First-principles data

Q: What does DFT (r2SCAN) give for Y2BeO4 [P21/c]?
A: The enthalpy of formation is -3.6 eV per atom.

Task: estimate the DFT (r2SCAN) result for In3WO6 [P-1].
Answer: volume per atom 14 Å³/atom

Q: What does DFT (r2SCAN) give for Pa2AlC2 [I4/mmm]?
A: The shear modulus is 95 GPa and the Young's modulus E is 237 GPa.

Task: estimate the r2SCAN+DMFT at 600 K, paramagnetic result for Sr9LaNi5O20 [I4] (double counting: following, kelvin: 600).
Answer: charge gap of the paramagnetic DMFT solution 0.0 eV, m*/m_band (DMFT) 1.39, coefficient of the T-linear electronic heat capacity per formula unit in DMFT 12.1 mJ/(mol K²), max. long-lived local moment m_z (DMFT, PM phase) 0.15 Bohr magnetons and max. local √⟨m_z²⟩ (DMFT) 1.19 Bohr magnetons

Task: estimate the DFT (r2SCAN) result for the (311) surface of CuFeCr4S8 [F-43m].
Answer: surface energy 0.8 J/m2

Q: What does a study of an altermagnet's splitting in HSE06 (with r2SCAN+U's k-mesh correction) give for Li2V3O5 [P41] (remark: from a coarse k-mesh)?
A: The average altermagnetic splitting ⟨ΔE⟩ from HSE06 is 0.019 eV.

Q: What does DFT (r2SCAN) give for AlMoSiO5 [Pmc21]?
A: The calculated E_g is 2.0 eV.

Q: What does DFT (r2SCAN) give for baddeleyite-type TiO2?
A: The shear modulus is 99 GPa and the Young's modulus E is 251 GPa.
As measured, TiO2 (phase not stated) has a Young's modulus of 289.4 GPa (single crystal). As measured, TiO2 (rutile, P42/mnm) has a shear modulus of 111 GPa.

Task: estimate the DFT (r2SCAN) result for LaV3SiBi [Amm2].
Answer: volume per atom 21 Å³/atom

Q: What does r2SCAN+U give for MgPdV2O6 [C2/m]?
A: The calculated E_g is 0.0 eV.

Task: estimate the DFT (r2SCAN) result for In2Ga4O9 [P-3c1].
Answer: enthalpy of formation -2.0 eV per atom

Q: What does hybrid DFT (HSE06) give for cubic ZrO2 [Fm-3m]?
A: The calculated minimum direct band gap is 5.38 eV.
Measurements on ZrO2 (monoclinic, P21/c) find a smallest direct gap of 5.3 eV (electron energy loss spectroscopy).

Q: What does r2SCAN+U give for Cu5FeSc5CrO13 [P3m1]?
A: The density is 4.64 g/cm3 and the formation energy ΔE_cp relative to the most competing phases is 29 meV atom⁻¹.

Task: estimate the vdW-DF-cx result for NbCo2 [Immm].
Answer: magnetic moment per atom 0.5 μB per atom

Q: What does r2SCAN+U give for TiVO3 [R3c]?
A: The magnetic moment per atom is 0.0 μB per atom.

Q: What does DFT (r2SCAN) give for Sc2NiCu [Amm2]?
A: The density is 5.21 g/cm3, the formation energy ΔE_cp relative to the most competing phases is 24 meV atom⁻¹, the crystal binding energy relative to isolated atoms is 4.50 eV per atom and the DOS(E_F) is 0.61 per eV per atom.